ordered Cd<sub>0.25</sub>Zn<sub>0.75</sub>O [No. 115], Zn<sub>i</sub> (q = 0) defect, 32 atoms per supercell
functional: DFT-PBE
maximum displacement of a host atom from its unrelaxed position: 0.378 Å

InGaSeTe [P3m1]
functional: DFT (LDA)
formation energy from the elements: -0.37 eV/atom

Mg2SSe [P3m1], (11-20) surface, 4.1 Å film
functional: PBE+D3(BJ)
theoretical direct gap E<sub>g</sub>,dir: 3.010 eV

TaIrSi<sub>2</sub>(100) surface [No. 31], d<sub>slab</sub> = 10.3 Å
functional: revPBE
density of states within about 0.2 eV of the Fermi energy: 0.431 states/eV per atom

Cr<sub>3</sub>Te(110) surface [No. 225], d<sub>slab</sub> = 6.3 Å
functional: DFT (LDA)
remark: doubtful
mean distance to the closest neighbouring atom: 2.435 Å
film thickness t from the outermost nuclear positions: 5.976 Å
minimum interatomic distance: 2.357 Å

ZrSn<sub>3</sub>Se<sub>8</sub> [No. 164], I<sub>Se</sub> defect (next to 3 Sn), on 1 of 24 sublattice sites
functional: PBE+D3(BJ)
a: 7.675 Å
unit-cell edge length c: 6.106 Å
doped-site bond distance d<sub>avg</sub>, averaged over the 3 nearest neighbours: 3.039 Å
relative change in mean atomic volume: 2.818 %

lead selenide [No. 63], nanosheet, N = 3 layers
functional: GLLB-SC
theoretical direct gap E<sub>g</sub>,dir: 1.908 eV
measured: bulk PbSe (rocksalt, Fm-3m): smallest direct gap = 0.29 eV (300 K)

ordered Hf<sub>0.5</sub>Ti<sub>0.5</sub>O<sub>2</sub>(110) surface [No. 12], d<sub>slab</sub> = 10.9 Å
functional: PBE+U
remark: doubtful: it includes the strain energy of another functional's geometry
E<sub>surf</sub>: 0.74 J m⁻²

PbTiCl<sub>3</sub>I<sub>3</sub> [No. 143], nanosheet, N = 2 layers
functional: PBE+D3(BJ)
cleaving energy: 0.20 J m⁻²

InGa<sub>3</sub>Al<sub>2</sub>P<sub>6</sub> [No. 1]
functional: PBE0
theoretical maximum bandgap in the neighbourhood of the Fermi energy: 2.922 eV
theoretical gap between the highest occupied and lowest unoccupied levels: 2.922 eV

Ga<sub>2</sub>BAs<sub>3</sub> [No. 8], B<sub>i</sub> (q = 0) defect, 30 atoms per supercell
functional: DFT-PBE
maximum displacement of a host atom from its unrelaxed position: 0.779 Å

NiO [Fm-3m]
functional: DFT-PBEsol
remark: doubtful
density of states within about 0.4 eV of the Fermi energy: 0.904 states/eV per atom
maximum spin magnetic moment on a single atom: 0.806 μB
measured: ordered moment = 1.8 μB (for Ni, neutron diffraction)

Mg3Ni18Pt2B6 [Immm], close pair
functional: DFT-PBE
remark: doubtful
density of states within about 0.4 eV of the Fermi energy: 0.714 states/eV per atom

In<sub>2</sub>AlAs<sub>2</sub>Sb(100) surface [No. 44], d<sub>slab</sub> = 8.7 Å
functional: RPBE
ionisation energy: 4.78 eV

zincblende cadmium telluride
functional: DFT (LDA)
average volume per atom: 33.1 A^3/atom
measured: volume = 34.01 Å³/atom (diffraction)

ordered Sn<sub>0.5</sub>Si<sub>0.5</sub>O<sub>2</sub> [No. 31]
functional: DFT-PBEsol
theoretical band gap: 1.45 eV